Simulation summary

We ran r2SCAN on stannite copper cadmium tin selenide in I-42m (under biaxial strain of -2.4% in the (001) plane) and found that its strain energy is 5.806 meV/atom and its average in-plane stress (σ_xx + σ_yy)/2 (tensile > 0) is -1.615 GPa. Measurements on Mo3Ga (Pm-3n) find a = 4.945 Å (300 K, diffraction). We ran PBE on A15 Mo3Ga and found that its unit-cell parameter a is 4.967 Å, its crystallographic density D_x is 9.690 g/cm³, its average nearest-neighbor distance is 2.557 Å, its shortest bond length from Ga to its first coordination sphere is 2.777 Å and its longest Ga bond length in the first coordination shell is 2.777 Å. When Ba2TiSnO6 (barium titanium tin oxide) in Amm2 (-2% axial strain in the [001] direction) is calculated with r2SCAN, the electron effective mass m* is 0.45 m_0. When indium monosulfide in I4/mcm is calculated with PBEsol (remark: doubtful), the softest optical mode frequency at q = 0 (negative if unstable) is -84.91 cm-1.